r2SCAN+SOC run on In (I4/mmm, No. 139) finished: volume per atom = 26 Å^3/atom [measured: volume = 26.02 Å³/atom (diffraction)]
LDA run on NaScTe2 (R-3m) finished: calculated smallest direct gap = 1.138 eV
PET-OMat-S (machine-learned potential) run on Ti4InSiN2 (P-6m2, No. 187) finished: bulk modulus B = 151 GPa
r²SCAN run on Sn7Ge (Cm) finished: a-axis length = 16.94 Å, lattice parameter b = 4.553 Å, lattice constant c = 7.887 Å, mass density = 5.569 g/cm³, avg. NN distance rNN = 2.755 Å, lattice parameter β (conventional cell) = 117.7 °
GGA-PBEsol run on TiIrNiGe (titanium iridium nickel germanide) (I-4m2, No. 119) finished: volume per atom = 13 Å^3/atom
GGA-PBEsol run on SrCa3Au4As4 (strontium calcium gold arsenide) (C2/m, No. 12) (remark: doubtful: the cell and its end members may not have kept one structure) finished: excess enthalpy over a mechanical mixture of P63/mmc SrAuAs and P63/mmc CaAuAs = 3.434 meV/atom
OFR2 run on BaSr2FeO5 (Immm) (remark: doubtful: it includes the strain energy of another functional's geometry) finished: enthalpy of formation = -2.4 eV atom⁻¹
GFN1-xTB (tight binding) run on ordered BeSe0.25Te0.75 (P-4m2, No. 115), at p = 6 GPa finished: lowest optical phonon frequency at Γ (imaginary shown as negative) = 94.48 1/cm
LDA run on cubic WO3, applied [001]–[110] shear of +6.75% finished: E_strain = 13.30 meV/atom, shearing stress = 4.662 GPa
PBEsol0 run on ScSeF (C2/m) finished: calculated smallest direct gap = 3.264 eV
GGA-PBEsol run on LaAgTe2 (lanthanum silver telluride) (P-42_1m, No. 113), at the lattice parameters of TbAgTe2 finished: avg. NN distance rNN = 2.938 Å, average distance from the La site to its 6 nearest neighbors = 3.073 Å
PET-OMat-S (machine-learned potential) run on HfNiSi4 (C2/m) finished: ω_max(Γ) of the simulation cell = 419.4 1/cm
r²SCAN run on In3BAs3Sb (Pmm2, No. 25) finished: mass density = 5.685 g/cm³, avg. NN distance rNN = 2.426 Å, a-axis length = 4.131 Å, lattice parameter b = 8.402 Å, lattice constant c = 5.905 Å, average distance from the B site to its 4 nearest neighbors = 2.224 Å
optB88-vdW run on YHf2Ir2 intermetallic (Fmmm, No. 69) finished: density of states N(E) averaged over approximately EF ± 0.4 eV = 0.798 states/eV per atom
r²SCAN run on Ba4PbO5 (barium lead oxide) (I4, No. 79), under biaxial strain of +3% in the (001) plane finished: a-axis length = 8.850 Å, lattice constant c = 5.477 Å, mass density = 6.477 g/cm³, avg. NN distance rNN = 2.606 Å, shortest Pb nearest-neighbour distance = 2.150 Å, first-shell Pb bond distance (max.) = 2.150 Å
HSE06 run on Ba2CuZn (R3m), at 1.5 GPa finished: lowest optical phonon frequency at Γ (imaginary shown as negative) = 40.06 1/cm
rev-vdW-DF2 run on MgIrAgAl intermetallic (F-43m, No. 216) finished: density of states N(E) averaged over approximately EF ± 0.2 eV = 0.359 states/eV per atom, average Fermi velocity = 8.341 10⁵ m/s, VRH shear modulus G = 44.28 GPa, polycrystalline Young's modulus (Hill) = 119.9 GPa, stiffness matrix element C11 = 162.7 GPa, stiffness matrix element C12 = 123.9 GPa
r²SCAN run on ZrNb5 (Cmmm), at 7.5 GPa finished: a-axis length = 4.714 Å, lattice parameter b = 13.86 Å, lattice constant c = 3.296 Å, mass density = 8.573 g/cm³, avg. NN distance rNN = 2.784 Å, average distance from the Zr site to its 8 nearest neighbors = 2.907 Å
LDA run on VGaRu2 (P4/mmm) finished: lowest optical phonon frequency at Γ (imaginary shown as negative) = 121.7 1/cm
r²SCAN run on wurtzite GaP (P63mc), +1.5% biaxial strain in the (11-20) plane (remark: without LO-TO splitting) finished: highest Γ-point phonon frequency = 361 1/cm [measured: unstrained GaP (F-43m): highest zone-centre phonon = 366 cm⁻¹ (300 K, infrared reflectivity)]
PET-MAD-S 1.6 (machine-learned potential) run on Nb2Ge (niobium germanide) (P4/nmm, No. 129) finished: lowest optical phonon frequency at Γ (imaginary shown as negative) = 95.00 1/cm
LDA run on CaSnS2 (calcium tin sulfide) (P4/mmm, No. 123) finished: volume per atom = 23 Å^3/atom
SCAN run on IrCoSi2 (iridium cobalt silicide) (Pmn2_1, No. 31), at the lattice parameters of IrPdSi2 finished: density of states N(E) averaged over approximately EF ± 0.2 eV = 0.745 states/eV per atom
HSE06 run on BaMg4Ga2Si (P4/mmm) finished: bulk modulus B = 45 GPa